Computed values

AsCa$_2$O$_7$V (Cm, #8), +1% axial strain along [100] at fixed cross-section
functional: DD-r2SCANH
calculated band gap: 6.98 eV

CdHg$_2$MgSe$_4$ (I$\bar{4}$2m, #121), +1.6% axial strain along [100] at fixed cross-section
functional: DFT-HSE06
min. optical phonon freq. at Γ (imag. as negative): 26.72 cm⁻¹

AsCaN$_4$P (Cc, #9)
functional: DFT-PBEsol
static dielectric constant: 12.7

Au$_2$Ba$_2$Sn (Immm, #71), +3% (100) biaxial strain, out-of-plane dimension fixed
functional: MACE-MPA-0 (machine-learned potential)
remark: without LO-TO splitting
highest-frequency Γ mode without LO–TO splitting: 73 cm⁻¹

AlCuMg$_2$Se$_4$ (I$\bar{4}$2m, #121)
functional: PBEsol+D3
formation energy per atom: -0.88 eV atom⁻¹

CsCl2 (I4/mmm), -1% uniaxial strain along [100]
functional: DFT-r2SCAN
mean atomic volume: 39.3 Å3/atom

BiLiTe$_2$ (R$\bar{3}$m, #166)
functional: PET-OMAD-S (machine-learned potential)
formation energy per atom: -0.52 eV atom⁻¹

Ti8NbVCo2 (I4/mmm)
functional: DFT-r2SCAN
D(E) averaged from about 0.4 eV below to about 0.4 eV above E$_F$: 1.468 states/eV per atom

BCd$_2$ClN$_2$ (C2/c, #15)
functional: DFT-HSE06
calculated band gap: 2.61 eV

Cu$_4$IrPd$_3$ (P4/mmm, #123)
functional: DFT-PBEsol
min. optical phonon freq. at Γ (imag. as negative): 59.46 cm⁻¹
ab-plane electron-phonon resistivity at 300 K: 10.93 μΩ-cm
phonon-limited resistivity along the c axis at 300 K: 19.89 μΩ-cm
EPC constant λ: 0.323
mean free path l$_e$ of conduction electrons at 300 K: 7.952 nm

N$_4$TiVZr$_2$ (P3m1, #156)
functional: HISS
calculated band gap: 0.00 eV

Sr2MgP2 (Cmc21)
functional: HISS+SOC
calculated minimum direct band gap: 2.525 eV

t-lanthanum niobate
functional: DFT-HSE06
calculated minimum direct band gap: 5.853 eV
measured: LaNbO4 (monoclinic fergusonite, C2/c): band gap = 4.35 eV (powder, UV-vis diffuse reflectance)

O$_5$SiV$_2$ (I4$_1$/amd, #141)
functional: MACE-MPA-0 (machine-learned potential)
min. optical phonon freq. at Γ (imag. as negative): 105.3 cm⁻¹

Ag$_2$MgSrZn$_2$ (P$\bar{3}$m1, #164)
functional: DFT-HSE06
min. optical phonon freq. at Γ (imag. as negative): 57.21 cm⁻¹

F$_6$HfMn (Fm$\bar{3}$m, #225)
functional: DFT-HSE06
D$_{calc}$: 4.120 g/cm³
mean nearest-neighbor separation: 2.017 Å
length of lattice vector a: 8.243 Å
⟨d$_{NN}$⟩ (Hf site, 6-fold coordination): 2.003 Å
measured: density = 4.25 g/cm³ (X-ray density, X-ray powder diffraction)

copper scandium oxide (CuScO$_2$) (Pna2$_1$, #33)
functional: optB88-vdW
calculated minimum direct band gap: 1.498 eV
measured: CuScO2 (3-layer polytype, R-3m): optical gap = 3.88 eV (powder, UV-vis absorption spectra)

B$_2$FeO$_6$Sc (R$\bar{3}$, #148)
functional: DFT-HSE06
remark: not the ground state
calculated band gap: 3.61 eV

PdSb$_2$Sn (Cmmm, #65)
functional: DFT-HSE06
bulk modulus B$_0$: 71 GPa

As$_3$GaIn$_5$PSb$_2$ (P1, #1), biaxial ε$_∥$ = -1.2%, (010) plane
functional: DFT-HSE06
calculated minimum direct band gap: 0.358 eV

half-Heusler HfPdSn (F$\bar{4}$3m, #216), at 0.5 GPa
functional: GLLB-SC
calculated band gap: 0.38 eV

Cu2CdZrS2Se2 (Fmm2)
functional: DFT-PBEsol
mean atomic volume: 22.1 Å3/atom

AgPd$_2$Zn (Fm$\bar{3}$m, #225), at 16 GPa
functional: rSCAN
mean atomic volume: 13.8 Å3/atom

InKSi (P$\bar{6}$m2, #187)
functional: r2SCAN+D4
mean atomic volume: 31.1 Å3/atom